DFT-r2SCAN predicts that Ni4MnSi4Ge2 (No. 5) has a volume of 13.9 Å³/atom.

SevenNet-0 (machine-learned potential) gives Pd4BaB (No. 62) a volume of 18.2 Å³/atom.

PET-MAD-S 1.6 (machine-learned potential) gives La2PoTe (No. 123) a volume of 34.7 Å³/atom.

DFT-PBEsol predicts that Bi2PtNi (No. 164) has a volume of 20.8 Å³/atom.

DFT-PBEsol predicts that CoFeTi6 (No. 12) has a volume of 14.3 Å³/atom.

r2SCAN+rVV10 predicts that CuRbCs4Sb2 (No. 166) has a volume of 42.6 Å³/atom.

DFT-PBEsol gives Cu3Ag2 (No. 123) a volume of 13.5 Å³/atom.

DFT-PBEsol gives Cu4LuY3C4 (No. 121) a volume of 15.2 Å³/atom.

DFT-PBEsol gives Rb2K2CdP2 (R-3m) a volume of 37.1 Å³/atom.

PET-OMAD-S (machine-learned potential) predicts that Ag2Zn3Ga2 (C2/m) (remark: doubtful: it relaxed to a cell whose proportions differ from the given one's by over 8%) has a volume of 15.5 Å³/atom.

Experiment gives ZnKSb (P63/mmc) a volume of 31.24 Å³/atom (diffraction). r2SCAN+SOC gives ZnKSb (No. 187) a volume of 31.5 Å³/atom.

EAM (force field) predicts that Ni3Pt2Co2 (No. 12) has a volume of 12.0 Å³/atom.